Computed values

Co2Zr in Fd-3m
functional: DFT (LDA)
DOS at the Fermi level: 1.268 states/eV per atom

theta-Al2Cu, at p = 9 GPa
functional: PBE+D3(BJ)
V/N: 13.3 Å^3/atom
experiment: Al2Cu (I4/mcm) at ambient pressure: volume 14.96 Å³/atom (diffraction)

FeCoPtNi in Pmmm, +2% uniaxial strain along [010]
functional: EAM (force field)
V/N: 11.8 Å^3/atom

cuprite (Cu2O), uniaxially strained by +3% along [111], zero transverse strain
functional: rigid-ion Morse (force field)
lowest optical phonon frequency at Γ (imaginary shown as negative): 46.39 cm^-1

Si2TaTi in R-3m
functional: PET-MAD-S 1.6 (machine-learned potential)
V/N: 16.5 Å^3/atom

Cl2Sn in P-3m1
functional: DFT (LDA)
incompressibility: 23 GPa
experiment: Cl2Sn (Pnma): bulk modulus 31 GPa (powder, high-pressure XRD equation of state)

HgMgSnSe2S2 in C2
functional: HSE06@PBE
calculated electronic band gap: 2.14 eV

BiVTe3, sheet, on the lattice of BiSbTe3
functional: DFT (LDA)
remark: doubtful
ionization energy: 4.39 eV

CIn2S in P3m1, -1% (0001) biaxial strain
functional: DFT-PBE
V/N: 21.1 Å^3/atom

Fe5Rh4Ir in P4/m
functional: DFT-PBEsol
magnetic moment per atom: 2.12 μB/atom

WC-type NNb in P-6m2, +3% uniaxial deformation along [1-100]
functional: DFT-r2SCAN
V/N: 11.3 Å^3/atom
experiment: unstrained NNb (P-6m2): volume 10.44 Å³/atom (diffraction)

Co2FeNi3 in C2/m, at p = 20 GPa
functional: DFT (LDA)
DOS at the Fermi level: 1.179 states/eV per atom
spin polarization ratio near the Fermi energy: -63.29 %
maximum local spin moment: 2.370 μ_B